DFT results

## N3 W2 Zr1 (Cm)
SevenNet-0 (machine-learned potential) results
remark: doubtful: it relaxed to a cell whose proportions differ from the given one's by over 8%; without LO-TO splitting
highest zone-center phonon: 481 cm⁻¹

## Se2 Te4 W3 (P$\bar{6}$m2)
DFT (LDA) results
remark: without LO-TO splitting
highest zone-center phonon: 295 cm⁻¹

## Cu1 Pt2 W1 (P4/mmm), biaxially strained by -0.75% in the (100) plane
DFT-HSE06 results
remark: without LO-TO splitting
highest zone-center phonon: 221 cm⁻¹

## Ga3 Ge1 Ir4 (P4/mmm), with the lattice vectors of Co$_{4}$Ga$_{3}$Ge
DFT-r2SCAN results
remark: without LO-TO splitting
highest zone-center phonon: 331 cm⁻¹

## zirconium nitride (ZrN) (P$\bar{6}$2m), biaxially strained by +2.4% in the (0001) plane, cell otherwise fixed
DFT-HSE06 results
remark: without LO-TO splitting
highest zone-center phonon: 650 cm⁻¹

## Hg3 Mg1 Se4 (P$\bar{4}$3m)
DFT-PBEsol results
remark: without LO-TO splitting
highest zone-center phonon: 268 cm⁻¹

## Cu1 K1 O1 (I4/mmm)
DFT-HSE06 results
remark: without LO-TO splitting
highest zone-center phonon: 599 cm⁻¹

## Sb2 Sc1 V2 Zr1 (I4mm)
DFT-PBEsol results
remark: without LO-TO splitting
highest zone-center phonon: 293 cm⁻¹

## Cs1 Pb2 Rb1 S1 Te2 (Cm), strained +1.8% in shear between [001] and [010]
DFT-PBEsol results
remark: without LO-TO splitting
highest zone-center phonon: 235 cm⁻¹

## Se3 Ta2 (P2$_{1}$/m), biaxially strained by -3% in the (010) plane, cell otherwise fixed
DFT-PBEsol results
remark: without LO-TO splitting
highest zone-center phonon: 298 cm⁻¹

## Cu4 Pt1 (C2/m)
DFT-PBEsol results
remark: doubtful: it relaxed to a cell whose proportions differ from the given one's by over 8%; without LO-TO splitting
highest zone-center phonon: 229 cm⁻¹

## wurtzite BeO (P63mc)
r2SCAN+D3(BJ)-ATM results
remark: without LO-TO splitting
highest zone-center phonon: 902 cm⁻¹
expt.: highest zone-centre phonon = 1097 cm⁻¹ (bromellite, Raman)

## K2 Pt1 Te2 (Cmc2$_{1}$)
DFT-r2SCAN results
remark: without LO-TO splitting
highest zone-center phonon: 179 cm⁻¹

## Cr1 Ru3 (Pm$\bar{3}$m)
SevenNet-l3i5 (machine-learned potential) results
remark: without LO-TO splitting
highest zone-center phonon: 196 cm⁻¹

## Al3 As1 Ga1 Sb3 (Pmm2), biaxially strained by +1.5% in the (100) plane
DFT-HSE06 results
remark: without LO-TO splitting
highest zone-center phonon: 343 cm⁻¹

## Cd1 Ge1 In2 N4 (I$\bar{4}$2m)
PET-OMat-S (machine-learned potential) results
remark: without LO-TO splitting
highest zone-center phonon: 661 cm⁻¹

## Br1 Cl4 Cs2 I1 S1 (I4mm)
DFT-r2SCAN results
remark: without LO-TO splitting
highest zone-center phonon: 317 cm⁻¹

## Pd3ZnO6 (Cmmm)
DFT-r2SCAN results
remark: without LO-TO splitting
highest zone-center phonon: 732 cm⁻¹

## Li1 Y4 Zn1 (P4/mmm)
DFT-PBEsol results
remark: without LO-TO splitting
highest zone-center phonon: 326 cm⁻¹

## Au3 Ga1 La2 (Pmm2)
DFT-PBEsol results
remark: without LO-TO splitting
highest zone-center phonon: 198 cm⁻¹

## Ge1 Ti2 (P4/nmm)
DFT-r2SCAN results
remark: without LO-TO splitting
highest zone-center phonon: 358 cm⁻¹

## CdI2-type SiS2 (P-3m1), -1% uniaxial strain along [11-20]
rVV10 results
remark: without LO-TO splitting
highest zone-center phonon: 547 cm⁻¹
expt.: unstrained SiS2 (bulk chain structure of edge-sharing tetrahedra, Ibam): highest zone-centre phonon = 630 cm⁻¹ (Raman)

## Al3 Pt1 Ta2 (R$\bar{3}$m)
DFT-PBEsol results
remark: without LO-TO splitting
highest zone-center phonon: 549 cm⁻¹

## Ba2 O6 Rh1 V1 (Fm$\bar{3}$m)
PET-MAD-S 1.6 (machine-learned potential) results
remark: without LO-TO splitting
highest zone-center phonon: 701 cm⁻¹

## F6 Sn1 Zr1 (Fm$\bar{3}$m)
DFT-PBEsol results
remark: without LO-TO splitting
highest zone-center phonon: 603 cm⁻¹

## In3Al4P4Bi3 (R3m)
PET-OMat-S (machine-learned potential) results
remark: without LO-TO splitting
highest zone-center phonon: 446 cm⁻¹

## InSiTe2S (C2), at 2 GPa
HSE06+D3(BJ) results
remark: without LO-TO splitting
highest zone-center phonon: 559 cm⁻¹

## Ga4NP2As (Cm), +2.4% biaxial strain in the (001) plane
BEEF-vdW results
remark: without LO-TO splitting
highest zone-center phonon: 508 cm⁻¹

## Ta8Pd (I4/mmm)
EAM (force field) results
remark: without LO-TO splitting
highest zone-center phonon: 155 cm⁻¹

## Ge2 S10 Sn3 (P$\bar{3}$m1), biaxially strained by -0.8% in the (0001) plane
r2SCAN+rVV10 results
remark: without LO-TO splitting
highest zone-center phonon: 387 cm⁻¹

## Al2 As1 Sb1 (I$\bar{4}$2d)
PET-MAD-S 1.6 (machine-learned potential) results
remark: without LO-TO splitting
highest zone-center phonon: 362 cm⁻¹

## Hg2 Se3 Te1 Zn2 (Cm)
BEEF-vdW results
remark: without LO-TO splitting
highest zone-center phonon: 194 cm⁻¹